DFT results

| Crystal | Space group | Case | Theory | Remark | Result | measured |
|---|---|---|---|---|---|---|
| double perovskite barium magnesium tungstate | Fm-3m | element: H | DFT (r2SCAN) | - | avg. E_bind per interstitial H atom -0.41 eV; ΔV/V0 on H insertion 47.9 % | - |
| triclinic Mo1 O4 Sc1 | P-1 | - | r2SCANh | - | magnetic moment 0.00 μ_B/atom | - |
| Ir2Pd | Immm | - | DFT (r2SCAN) | - | K0 308 GPa | - |
| orthorhombic Bi1 Ca1 Pd1 (100) | Pnma | - | r2SCAN+rVV10 | - | surface formation energy 0.98 J/m2 | - |
| cubic Ag3 Ge5 P6 (411) | I-43m | - | DFT (r2SCAN) | perhaps lowered by a distortion | surface formation energy 0.92 J/m2 | - |
| trigonal Mg4 Nb2 O9 | P-3c1 | - | hybrid DFT (HSE06) | - | formation enthalpy -2.84 eV per atom | formation enthalpy = -4424 kJ/mol (powder, DSC heat of reaction of MgO with Nb2O5) |
| ilmenite NaBiO3 | R-3 | - | optB86b-vdW | - | calculated density 6.37 g cm⁻³; energy above the convex hull of competing phases -4 meV per atom | density = 6.5 g/cm³ (given as relative density) |
| LaYMg6 | R-3m | - | DFT (r2SCAN) | - | calculated density 3.05 g cm⁻³; energy above the convex hull of competing phases 4 meV per atom; atomization energy per atom 2.41 eV per atom; N(EF) 0.47 per eV per atom | - |
| cubic Os1 Sc2 Zn1 (111) | Fm-3m | - | r2SCAN+rVV10 | - | workfunction 3.42 eV | - |
| tetragonal Cr1 F32 Hg7 Rb16 (001) | P4/mmm | - | DFT (r2SCAN) | - | surface formation energy 0.22 J/m2 | - |
| tetragonal Be2 Cu1 Ga1 Te4 | I-42m | - | HSEsol | - | calculated smallest direct band-gap energy Eg,dir 2.31 eV; calculated density 5.67 g cm⁻³; energy above the convex hull of competing phases 17 meV per atom | - |
| monoclinic pentasulfur hexanitride (11-1) | C2/c | - | r2SCAN+rVV10 | - | IP 6.94 eV | - |
| cubic Al1 Ca48 Ge7 O64 | Fm-3m | - | DFT (r2SCAN) | - | formation enthalpy -2.96 eV per atom | - |
| wolframite-type manganese molybdate | - | - | hybrid DFT (HSE06) | - | calculated smallest direct band-gap energy Eg,dir 2.94 eV; calculated density 5.19 g cm⁻³; energy above the convex hull of competing phases 28 meV per atom | MnMoO4 (α, C2/m): density = 4.05 g/cm³ (297 K, pycnometry) |
| pseudobrookite Ga2TiO5 | - | - | DFT (r2SCAN) | - | calculated density 5.00 g cm⁻³; energy above the convex hull of competing phases 43 meV per atom; atomization energy per atom 5.58 eV per atom | - |
| trigonal Hf6 In2 N1 | P-3m1 | V_N (q = 0) center, nitrogen-rich environment | DFT (r2SCAN) | - | defect formation energy 3.90 eV | - |
| hexagonal Al1 Hf1 Pt1 | P-62m | - | DFT (r2SCAN) | - | elongation of the equilibrium crystal shape 1; flatness of the Wulff construction 1.02; area fraction of the dominant facet family in the Wulff shape 48.4 %; mean surface energy of the equilibrium morphology 1.93 J/m2; formation energy E_f of 5 nm NPs -0.849 eV per atom; Wulff shape sphericity Ψ 0.96 | - |
| LiMgPtSb | F-43m | (111) surface | r2SCAN+rVV10 | - | surface formation energy 0.76 J/m2 | - |
| orthorhombic Br1 O4 Y3 (010) | Cmcm | - | DFT (r2SCAN) | - | surface formation energy 1.00 J/m2 | - |
| monoclinic germanium disulfide (100) | P2_1/c | - | r2SCAN+rVV10 | - | IP 6.75 eV | - |
| orthorhombic Cd7 Cr1 Cu16 S16 Sn8 Te16 | Fmm2 | - | r2SCAN+rVV10 | - | calculated density 5.58 g cm⁻³; energy above the convex hull of competing phases 80 meV per atom; atomization energy per atom 3.40 eV per atom | - |
| tetragonal O4 Sn2 Ti1 | P4_2/mbc | - | DFT (PBEsol) | - | calculated smallest direct band-gap energy Eg,dir 1.11 eV; calculated band-gap energy (incl. SOC) 1.04 eV | band gap = 1.5 eV (powder, surface photovoltage spectroscopy) |
| Heusler Au2ZrIn | Fm-3m | - | DFT (r2SCAN) | - | formation enthalpy -0.52 eV per atom | - |
| trigonal Hg1 Te2 Y3 | P-3m1 | - | r2SCAN+rVV10 | - | modulus of rigidity (G) 32 GPa; elastic modulus 82 GPa | - |
| trigonal Nb1 Ta2 | P-3m1 | - | RPBE | - | energy of oxygen adsorption with the revised Perdew–Burke–Ernzerhof (RPBE) functional -2.332 eV | - |
| tetragonal silver aluminum telluride | I-42d | - | r2SCAN+rVV10, without spin-orbit coupling, at 300 K | - | electron effective mass for density of states calculations 0.14 mₑ; m*_DOS,h 0.60 mₑ | - |
| hexagonal Ga1 In1 S3 | P6_1 | - | r2SCAN+rVV10 | - | calculated density 4.00 g cm⁻³; energy above the convex hull of competing phases 6 meV per atom; atomization energy per atom 3.78 eV per atom | - |
| trigonal Cl6 Li2 Te1 | P-31m | - | hybrid DFT (HSE06) | - | calculated smallest direct band-gap energy Eg,dir 3.42 eV | - |
| tetragonal Cd1 Mg1 P4 Sn2 | I-4 | - | derived from a search for surface states (r2SCAN+rVV10) | may differ on a face or cut of like energy | surface-to-bulk band gap ratio (semilocal DFT) 83 % | - |
| tetragonal As1 Nb1 O5 | P4/n | - | hybrid DFT (HSE06) | - | calculated smallest direct band-gap energy Eg,dir 5.07 eV | - |
| tetragonal In2 Te8 Zn5 | I-4m2 | - | hybrid DFT (HSE06) | - | calculated smallest direct band-gap energy Eg,dir 1.46 eV; calculated band-gap energy (incl. SOC) 1.20 eV | - |
| monoclinic Ac4 La1 Pt4 (31-2) | C2/m | - | DFT (r2SCAN) | - | workfunction 2.93 eV | - |